Simulation summary

TaMoRu3Pt3 [P-6m2] | r2SCAN | resistivity ρ at 300 K: 22.6 μΩ cm
orthorhombic AgCuGa₂ [Pmm2] | PBEsol | calculated energy gap: 0.00 eV
tetragonal BaRuAs [P4/nmm] | PBEsol+DMFT | calculated energy gap: 0.00 eV
tetragonal MgCuGa [I4mm] | r2SCAN | volume per atom: 15.6 Å3/atom
Cu3In2Te2 [R-3m] | HSE06 | DOS near E_F (about ±0.2 eV): 0.199 states/eV per atom
tetragonal MgLaY [I4mm] | BEEF-vdW | calculated energy gap: 0.00 eV
orthorhombic Ti₂TaGe₃ [Pmmm] | r2SCAN | ΔH_f: -0.26 eV atom⁻¹
Ga2SeSTe [Cc] | SevenNet-l3i5 (machine-learned potential) (remark: without LO-TO splitting) | top zone-centre optical mode: 325 cm-1
rhombohedral In₂Al₅As₄P₃ [R3m] | r2SCAN | hole effective mass m_h* harmonically averaged over directions: 0.314 m₀
MgGe3O4 [I4mm] | r²SCAN+rVV10 | effective mass of electrons: 0.50 m₀
rhombohedral Ti₃Te₂Se [R32] | PBEsol | C44: 109.5 GPa | VRH Poisson's ratio: 0.225 | longitudinal acoustic velocity (polycrystalline average): 5.433 km/s | shear sound speed (polycrystalline): 3.236 km/s | Debye temperature derived from elastic moduli: 398.7 K
tetragonal SrAgZnSi₂ [I4̄m2] | SevenNet-l3i5 (machine-learned potential) | lowest zone-center optical phonon frequency (negative if imaginary): 60.79 cm-1
tetragonal CuAgB₂S₄ [I4̄] | HSE06 | volume per atom: 15.2 Å3/atom
tetragonal BeHgZn₂S₄ [I4̄2m] | HSE06 | calculated energy gap: 2.80 eV
InAl4Sb5 [Imm2], +1.5% biaxial strain in the (001) plane | PBEsol (remark: doubtful) | mean electronic dielectric constant ε_∞: 13.05 | orientationally averaged refractive index in the long-wavelength limit: 3.612
2H-GaP | MS-B86bl | calculated minimum vertical band gap: 1.662 eV [experiment: GaP (P63mc): band gap 2.19 eV (nanostructure, film, 10 K, photoluminescence excitation)]
NiPt5Cu4Ga2 [C2/m] | MACE-MPA-0 (machine-learned potential) | volume per atom: 13.8 Å3/atom
Cd3Zn4Se7 [R3m], +2% biaxial strain in the (0001) plane | PBEsol | volume per atom: 25.4 Å3/atom
V2Ir3Mg [P4/mmm] | PBEsol | ρλ perpendicular to the c-axis: 6.375 10⁻¹⁶ Ω m² | product of resistivity and electron mean free path along the c direction: 11.59 10⁻¹⁶ Ω m² | VRH Poisson's ratio: 0.285 | longitudinal acoustic velocity (polycrystalline average): 5.101 km/s | shear sound speed (polycrystalline): 2.796 km/s | Debye temperature derived from elastic moduli: 385.1 K
rhombohedral Cd₄ZnS₄Se [R3m] | r²SCAN+rVV10 | ΔH_f: -0.84 eV atom⁻¹
orthorhombic GaAlAsSb [Pmm2], under 4.5 GPa | GAM | calculated minimum vertical band gap: 0.537 eV
rhombohedral CS₁₄ [R3̄m] | vdW-DF-cx | lowest zone-center optical phonon frequency (negative if imaginary): 42.87 cm-1
tetragonal ZrIr₂Ga [P4/mmm] | LDA (remark: doubtful) | average electron speed at the Fermi level: 5.843 10⁵ m/s
trigonal ordered Cd₀.₆₂₅Hg₀.₃₇₅S [P3m1], biaxially strained by -3% in the (0001) plane | r²SCAN+D3(BJ)-ATM+SOC | calculated energy gap: 0.59 eV
Ga2Al2P3Sb [C2], at 1.5 GPa | PBEsol | lowest zone-center optical phonon frequency (negative if imaginary): 84.44 cm-1
tetragonal Fe₂RuZn₃ [P4/mmm] | HSE06 (remark: doubtful: the cell isn't fully relaxed) | ΔH_f: 0.04 eV atom⁻¹
hexagonal TaRu₅ [P6̄2m] | PBEsol | product of resistivity and electron mean free path along the c direction: 6.202 10⁻¹⁶ Ω m²
trigonal HfSnSe₂Te₂ [P3̄m1] | HSE06+D3(BJ) | DOS near E_F (about ±0.2 eV): 0.123 states/eV per atom | G_Hill: 26.24 GPa | Young's modulus E in the Hill approximation: 64.71 GPa | C11: 104.9 GPa | C12: 26.38 GPa | C13: 17.53 GPa
BaMg2SeS2 [Immm], -3% uniaxial strain along [001] | PBEsol | calculated energy gap: 1.61 eV
monoclinic Na₄H₂ClBr [P2/m], under 6 GPa | MN15 | calculated minimum vertical band gap: 6.715 eV
hexagonal Ni₃Sn, biaxially strained by +1.6% in the (0001) plane | r2SCAN | strain along the (0001) plane normal: -1.173 %
monoclinic CsRbThBaS₄ [P2/m] | mBEEF | volume per atom: 33.5 Å3/atom